Q: What does PET-OMat-S+D3(BJ) (machine-learned potential) give for trigonal ScCuTe<sub>2</sub> (space group P3m1) (-1% [11-20] uniaxial strain) (remark: without LO-TO splitting)?
A: The highest Γ-point phonon frequency is 237 cm-1.

Q: What does GGA-PBE give for monoclinic ordered Ge<sub>2.5</sub>Si<sub>0.5</sub>N<sub>4</sub> (space group Pm) (remark: without LO-TO splitting)?
A: The highest Γ-point phonon frequency is 913 cm-1.

Q: What does PBE+D3(BJ) give for tetragonal ordered Mg<sub>0.5</sub>Cd<sub>0.5</sub>Te (space group P-4m2) (+1.2% [001] uniaxial strain) (remark: without LO-TO splitting)?
A: The highest Γ-point phonon frequency is 272 cm-1.

Q: What does MACE-MPA-0 (machine-learned potential) give for orthorhombic ordered Sn<sub>0.5</sub>Ge<sub>0.5</sub>O<sub>2</sub> (space group Cmmm) (in the unit cell of TiGeO<sub>4</sub>) (remark: without LO-TO splitting)?
A: The highest Γ-point phonon frequency is 837 cm-1.

Q: What does GGA-PBEsol give for tetragonal SnPbS<sub>2</sub> (space group P4/nmm) (remark: without LO-TO splitting)?
A: The highest Γ-point phonon frequency is 208 cm-1.

Q: What does SevenNet-0 (machine-learned potential) give for LaNiHgSi (space group Cmmm) (remark: without LO-TO splitting)?
A: The highest Γ-point phonon frequency is 380 cm-1.

Q: What does Stillinger-Weber (force field) give for orthorhombic Hg<sub>3</sub>Se<sub>2</sub>Te (space group Imm2) (remark: without LO-TO splitting)?
A: The highest Γ-point phonon frequency is 211 cm-1.

Measurements on MoSSe (P3m1) find a highest zone-centre phonon of 442 cm⁻¹ (film, 1 layer, 10 K, Raman).
Q: What does PBE+D3(BJ) give for 3R-MoSSe (space group R3m) (+2% [11-20] uniaxial strain) (remark: without LO-TO splitting)?
A: The highest Γ-point phonon frequency is 434 cm-1.

Task: estimate the EAM (force field) result for cubic TiMoCoAl (space group F-43m) (remark: without LO-TO splitting).
Answer: highest Γ-point phonon frequency 277 cm-1

Task: estimate the PET-OMat-S (machine-learned potential) result for tetragonal ordered Na<sub>3</sub>CrO<sub>4</sub>Br<sub>0.5</sub>Cl<sub>0.5</sub> (space group P4mm) (remark: without LO-TO splitting).
Answer: highest Γ-point phonon frequency 891 cm-1

Q: What does GGA-PBE give for rhombohedral Mg<sub>2</sub>Cu<sub>3</sub>Au (space group R-3m) (remark: doubtful; without LO-TO splitting)?
A: The highest Γ-point phonon frequency is 286 cm-1.

In the lab, unstrained PbTiO3 (tetragonal, P4mm) shows a highest zone-centre phonon of 794 cm⁻¹ (single crystal, A1(LO3) mode, Raman).
Task: estimate the PBEsol+U result for tetragonal PbTiO<sub>3</sub> (+1.5% equibiaxial strain in (100)) (remark: without LO-TO splitting).
Answer: highest Γ-point phonon frequency 572 cm-1

Task: estimate the GGA-PBEsol result for rhombohedral ordered Cd<sub>0.25</sub>Zn<sub>0.75</sub>S<sub>0.75</sub>Se<sub>0.25</sub> (space group R3m) (remark: without LO-TO splitting).
Answer: highest Γ-point phonon frequency 307 cm-1

Q: What does PET-OMat-S (machine-learned potential) give for La5Pb3Br (space group P63/mcm) (remark: without LO-TO splitting)?
A: The highest Γ-point phonon frequency is 154 cm-1.

As measured, NbS2 (3-layer polytype, R3m) has a highest zone-centre phonon of 450 cm⁻¹ (Raman spectroscopy).
Task: estimate the rev-vdW-DF2 result for 2H-NbS<sub>2</sub> (remark: without LO-TO splitting).
Answer: highest Γ-point phonon frequency 388 cm-1

Q: What does LDA give for AuInBr4 (space group C2/m) (remark: without LO-TO splitting)?
A: The highest Γ-point phonon frequency is 197 cm-1.

Task: estimate the SevenNet-l3i5 (machine-learned potential) result for monoclinic InGa<sub>2</sub>Al<sub>3</sub>Sb<sub>6</sub> (space group Cm) (remark: without LO-TO splitting).
Answer: highest Γ-point phonon frequency 273 cm-1

Q: What does SevenNet-l3i5 (machine-learned potential) give for tetragonal Hf<sub>5</sub>Nb<sub>3</sub>C<sub>8</sub> (space group P4mm) (remark: without LO-TO splitting)?
A: The highest Γ-point phonon frequency is 658 cm-1.

Q: What does r²SCAN give for monoclinic ordered Ga<sub>0.75</sub>Al<sub>0.25</sub>As<sub>0.5</sub>Sb<sub>0.5</sub> (space group Cm) (remark: without LO-TO splitting)?
A: The highest Γ-point phonon frequency is 355 cm-1.

Task: estimate the SevenNet-0 (machine-learned potential) result for trigonal PbSi<sub>3</sub>Ge<sub>4</sub> (space group P3m1) (remark: without LO-TO splitting).
Answer: highest Γ-point phonon frequency 362 cm-1

Q: What does LDA give for tetragonal YInN<sub>2</sub> (space group P4/mmm) (remark: without LO-TO splitting)?
A: The highest Γ-point phonon frequency is 472 cm-1.

Q: What does PET-OMat-S (machine-learned potential) give for Cs5Cd2As3 (space group I4/mmm) (remark: without LO-TO splitting)?
A: The highest Γ-point phonon frequency is 127 cm-1.

Q: What does LDA give for monoclinic NiCu<sub>7</sub> (space group C2/m) (remark: without LO-TO splitting)?
A: The highest Γ-point phonon frequency is 297 cm-1.

Task: estimate the GGA-PBE result for rhombohedral NiAl (space group R-3m) (-0.8% equibiaxial strain in (0001)) (remark: without LO-TO splitting).
Answer: highest Γ-point phonon frequency 343 cm-1